ordered AlP0.5As0.5 (P-4m2, No. 115), ε_biax = +1.5% in the (001) plane | GFN1-xTB (tight binding) | strain energy: 2.699 meV per atom | average in-plane normal stress (+ tensile, − compressive): 1.314 GPa
Ti3AlB (Pm-3m), on the lattice of Ti3AlC | r2SCAN | electron-phonon resistivity at 300 K: 40.2 μΩ cm
body-centered cubic molybdenum, at a pressure of 15 GPa | AM05 | calculated electronic band gap: 0.00 eV [observed: Mo (Im-3m) at ambient pressure: band gap = 0 eV (a metal, no gap)]
rock-salt ScN (Fm-3m) | PET-OMAD-S (machine-learned potential) | bulk modulus B: 192 GPa [observed: bulk modulus = 221 GPa (powder, synchrotron XRD in a diamond anvil cell to 53.9 GPa)]